First-principles data

Li2Pt3B (P4_332, no. 212) was studied in r2SCAN+D4, where its ΔH_f equals -0.59 eV atom⁻¹.
Within r2SCAN+D4, Hf3Ge2 (P4/mbm, no. 127) is found to have a ΔH_f of -0.77 eV atom⁻¹.
Within r²SCAN, CuAlTe2 (I-42d) is found to have a ΔH_f of -0.42 eV atom⁻¹.
Within LAK, B2 TlBr is found to have a ΔH_f of -1.08 eV atom⁻¹. Measurements on it find a formation enthalpy of -173 kJ/mol (CsCl type).
chalcopyrite ZnGeP2 was studied in vdW-DF-cx, where its ΔH_f equals -0.20 eV atom⁻¹. In experiments on it, the formation enthalpy is -96.7 kJ/mol.
Within r2SCAN+D4, α-KNO3 (Pnma) is found to have a ΔH_f of -1.09 eV atom⁻¹. As measured, it has a formation enthalpy of -492.5 kJ/mol (298 K).
hexagonal P4O10 (R3c, no. 161) was studied in r2SCAN+rVV10, where its ΔH_f equals -2.10 eV atom⁻¹. As measured, it has a formation enthalpy of -713.2 kcal/mol (hexagonal (H form), 298 K).
Within r2SCAN+rVV10, skutterudite LaRu4P12 is found to have a ΔH_f of -0.79 eV atom⁻¹.
Within MACE-MPA-0 (a learned potential that was trained on PBE), at its own relaxed structure and not DFT's, TmAu2 (I4/mmm) is found to have a ΔH_f of -0.89 eV atom⁻¹.
CoCO3 (R-3c) was studied in LDA, where its ΔH_f equals -1.32 eV atom⁻¹. When it is measured, the formation enthalpy is -713 kJ/mol, or -1.48 eV/atom (298 K).
Within HSE06, Ti5Ge3 (P6_3/mcm, no. 193) is found to have a ΔH_f of -0.75 eV atom⁻¹. Measurements on it find a formation enthalpy of -558.4 kJ/mol, or -0.7234 eV/atom (powder, 298 K, Knudsen effusion mass spectrometry).
Within vdW-DF3-opt2, cubic spinel CdCr2O4 is found to have a ΔH_f of -1.89 eV atom⁻¹.
Within HSE06, corrected for spin-orbit coupling, wolframite InTaO4 is found to have a ΔH_f of -2.44 eV atom⁻¹.
Within PBE, Rh2Si (Pnma, no. 62) is found to have a ΔH_f of -0.72 eV atom⁻¹.
Na7Co2O6 (C2/c, no. 15) was studied in r2SCAN0, where its ΔH_f equals -1.53 eV atom⁻¹.
Within r²SCAN, Mn2ZnAs2 (P-3m1, no. 164) is found to have a ΔH_f of -0.32 eV atom⁻¹.
Within revPBE+D3, galenobismutite (PbBi2S4) is found to have a ΔH_f of -0.53 eV atom⁻¹.
Within r²SCAN, La3CuGeSe7 (P63) is found to have a ΔH_f of -1.63 eV atom⁻¹.
CuHg(SeO3)2 (P21/c) was studied in r2SCAN+U, where its ΔH_f equals -0.84 eV atom⁻¹.
Within PBEsol, zinc-blende AlP (F-43m, no. 216) is found to have a ΔH_f of -0.58 eV atom⁻¹. In the lab, it shows a formation enthalpy of -166.5 kJ/mol (single crystal, 298 K).
CsTbCdSe3 (Cmcm, no. 63) was studied in optB86b-vdW, where its ΔH_f equals -1.41 eV atom⁻¹.
Within r²SCAN, Cs2Hg6S7 (P4_2nm, no. 102) is found to have a ΔH_f of -0.53 eV atom⁻¹.
Within PBE, L12 PdCu3 (Pm-3m, no. 221) is found to have a ΔH_f of -0.10 eV atom⁻¹.
LaNi (Cmcm, no. 63) was studied in optB86b-vdW, where its ΔH_f equals -0.34 eV atom⁻¹. Experiment gives it a formation enthalpy of -49.6 kJ/mol (CrB type).